[RPBE] (1 1 2) BaHo2FeS5 surface [I4/mcm, #140]: adsorption energy of CO by RPBE = -0.64 eV
[hybrid DFT (HSE06)] orthorhombic GeS [Pnma]: theoretical least direct gap = 1.78 eV [measured: smallest direct gap = 1.59 eV (single crystal, 295 K, photoreflectance)]
[DFT (r2SCAN)] AlCr4S8 [F-43m, #216]: energy of formation = -1.03 eV per atom
[the study of adsorption in HSE06+D4 (starting from r2SCAN+rVV10's structures)] (0 0 1) anti-K2NiF4-type Sr4Sb2O surface (remark: at this coverage): adsorption energy of H by HSE06+D4 = 1.17 eV